Computed values

orthorhombic Y3Mg2Ir3Zn in Amm2 was studied in r2SCAN, where its mean atomic volume equals 19.9 Å³ per atom. Within r2SCAN, tetragonal Sc4CuAg3 in P4/mmm is found to have a mean atomic volume of 19.2 Å³ per atom. Within r²SCAN+U, Ni3(PO4)2 in P-1 is found to have a mean atomic volume of 10.9 Å³ per atom. As measured, Ni3(PO4)2 (P21/c) has a volume of 10.65 Å³/atom (diffraction). CsKSiOS2 in P-1 was studied in r²SCAN+rVV10, where its mean atomic volume equals 26.4 Å³ per atom. tetragonal Hf3MnCo2 in P4/mmm was studied in r2SCAN, where its mean atomic volume equals 15.7 Å³ per atom. monoclinic BeVSi2O6 in C2/c was studied in r²SCAN+U, where its mean atomic volume equals 10.5 Å³ per atom. Within r2SCAN, orthorhombic CaY2Se3 in Immm is found to have a mean atomic volume of 24.4 Å³ per atom. Within r2SCAN, Hf4NiP in P4/mcc is found to have a mean atomic volume of 17.8 Å³ per atom. Within r²SCAN+rVV10, C8H18N2NiO6 in P21 is found to have a mean atomic volume of 7.8 Å³ per atom. tetragonal Li4CuV5O15Cl in P4 was studied in r²SCAN+U, where its mean atomic volume equals 14.1 Å³ per atom. tetragonal BaPd2In2Ga in P4/mmm was studied in r2SCAN, where its mean atomic volume equals 24.4 Å³ per atom. monoclinic Sc6As2PS3 in C2/m was studied in r2SCAN, where its mean atomic volume equals 18.9 Å³ per atom.